Q: What does DFT-PBEsol give for CoPt2Ni in I-4m2?
A: The net moment is 0.80 μB per atom.

Q: What does DFT-r2SCAN give for Mn3Sn in P6_3/mmc?
A: The net moment is 2.30 μB per atom.

Task: estimate the DFT-PBEsol result for RhCo in R-3m (remark: doubtful).
Answer: net moment 1.06 μB per atom

Q: What does DFT-r2SCAN give for CoZnV2O7 in C2?
A: The net moment is 0.00 μB per atom.

Q: What does DFT (LDA) give for L10 NiFe in P4/mmm?
A: The net moment is 1.52 μB per atom.
In experiments on Fe0.5Ni0.5 (alloy, Fm-3m), the saturation moment per atom is 1.65 μB (magnetisation).

Task: estimate the DFT-PBE result for PdNiAg2 in Pmmm ((010) in-plane biaxial strain of +1.6%, no out-of-plane cell relaxation).
Answer: net moment 0.12 μB per atom

Q: What does DFT-PBE give for Li3CrGe2 in C2/c?
A: The net moment is 0.00 μB per atom.

Q: What does DFT-PBEsol give for Zr2WVO8 in Cmmm ((001) in-plane biaxial strain of -1.5%, no out-of-plane cell relaxation)?
A: The net moment is 0.25 μB per atom.